Computed values

At the LDA level, a sheet of InVSe4 (P2/m) (1 layer) shows a DOS within ~0.2 eV of EF of 0.653 states/eV per atom and a max. atomic spin moment ms of 0.000 μB.
At the MS2 level, cubic AlFe (Pm-3m) shows a DOS within ~0.2 eV of EF of 1.040 states/eV per atom, a mean Fermi speed of 3.268 10⁵ m/s, a spin polarization near the Fermi level of -71.56 % and a max. atomic spin moment ms of 0.572 μB. Measurements on AlFe (Pm-3m) find an ordered moment of 0 μB (for Fe).